Computed values

With r2SCAN+D4, we obtain for SrCaCdAsSb (space group Cmc2_1) (-2% uniaxial strain along [100]) a theoretical band gap of 0.88 eV.
With HSE06 hybrid DFT, we obtain for CdBeSe2 (space group I-42d) (on the lattice of MgBeSe2) a theoretical band gap of 2.99 eV.
With MS-PBEl, we obtain for Cu2ZnSnSe3S (space group Cm) (remark: doubtful: it includes the strain energy of another functional's geometry) a formation energy per atom of -0.33 eV/atom.
With r2SCAN meta-GGA, we obtain for Be2Al2Si2P5N (space group P1) (-1.2% uniaxial strain along [100]) a strain energy of 1.314 meV atom⁻¹ and an axial stress under uniaxial loading (tensile positive) of -2.204 GPa.
With PET-OMat-S+D3(BJ) (machine-learned potential), we obtain for Al2PAs (space group R3m) (+0.75% biaxial strain in the (0001) plane) a strain energy of 1.339 meV atom⁻¹ and a half-trace of the in-plane stress tensor (compression negative) of 1.302 GPa.
With rMS-RPBEl, we obtain for Ni6Ga4AlSi (space group I4/mmm) (remark: doubtful: it includes the strain energy of another functional's geometry) a formation energy per atom of -0.47 eV/atom.
Calculations on CaLiP (space group P6_3/mmc) with DFT (PBEsol) yield a hole effective mass (harmonic mean over directions) of 0.252 mₑ, an isotropic shear modulus μ (Hill approximation) of 44.42 GPa, an isotropic Young's modulus in the Voigt–Reuss–Hill (VRH) scheme of 104.3 GPa, an elastic modulus C11 of 126.6 GPa and an elastic modulus C12 of 27.73 GPa.
With HSE06 hybrid DFT, we obtain for CaPdAl6 (space group P4/mmm) (-2.4% biaxial strain in the (001) plane) a density of states N(E) averaged over approximately EF ± 0.2 eV of 0.243 states/eV per atom and a half-trace of the in-plane stress tensor (compression negative) of -1.801 GPa.
With r2SCAN meta-GGA, we obtain for SrCaTi2O6 (space group Imm2) a volume per atom of 11.6 A^3/atom.
Calculations on TaFe2Rh (space group I4/mmm) with DFT (PBEsol) yield an elastic modulus C12 of 265.1 GPa, an elastic modulus C13 of 170.0 GPa, an elastic modulus C33 of 206.1 GPa, an elastic modulus C44 of 91.15 GPa, a max. atomic spin moment ms of 2.221 μ_B and a Poisson's ratio from the Hill-averaged bulk and shear moduli of 0.401.
With MACE-MPA-0 (machine-learned potential), we obtain for H2MgO2 (space group Cm) a volume per atom of 8.1 A^3/atom. Experimentally, H2MgO2 (P-3m1) has a volume of 8.15 Å³/atom (diffraction).
Calculations on Ga2AlBN4 (space group P-42m) (+0.75% shear strain between [100] and [001]) with DFT (PBEsol) yield a strain energy of 0.314 meV atom⁻¹ and a shearing stress of 1.401 GPa.